alpha-CuSCN: calculated and measured properties

Volume
- calculated, RPBE: 17.89 Å³/atom
- calculated, PBE: 16.79 Å³/atom
- calculated, r2SCANh: 16.29 Å³/atom
- calculated, vdW-DF3-opt2: 16.1 Å³/atom
- calculated, LAK: 16.86 Å³/atom
- calculated, LDA: 15.03 Å³/atom
- calculated, BEEF-vdW: 17.39 Å³/atom
- calculated, HSE06: 17.01 Å³/atom
- calculated, r2SCAN+rVV10: 15.79 Å³/atom
- calculated, r2SCAN: 16.12 Å³/atom
- calculated, PBE+D3: 15.92 Å³/atom
- calculated, PBEsol: 15.73 Å³/atom
- calculated, PBE0: 16.97 Å³/atom
- calculated, revPBE+D3: 15.62 Å³/atom
- expt.: 16.53 Å³/atom (diffraction)